- Sn4InTe5 (R-3m, No. 166): r²SCAN+rVV10 E_form -0.30 eV per atom
- Zr5Ti7O24 (Pc): r2SCAN E_form -3.49 eV per atom
- Tl4AtCl3 (Cmmm): r²SCAN+rVV10 E_form -1.00 eV per atom
- AuGdSrTe3 (Cmcm, No. 63): r²SCAN+rVV10 E_form -1.38 eV per atom
- Pa3Fr4O10 (I4/mmm, No. 139): r2SCAN E_form -2.95 eV per atom
- Al4AuPd (P4/mmm, No. 123): r2SCAN E_form -0.56 eV per atom
- MgTe6O13 (R-3, No. 148): r2SCAN E_form -1.28 eV per atom; vs experiment: formation enthalpy -2526 kJ/mol, or -1.309 eV per atom (at 298 K, by acid-solution calorimetry)
- IrBaTl2O6 (Pmn21, No. 31): r2SCAN E_form -1.27 eV per atom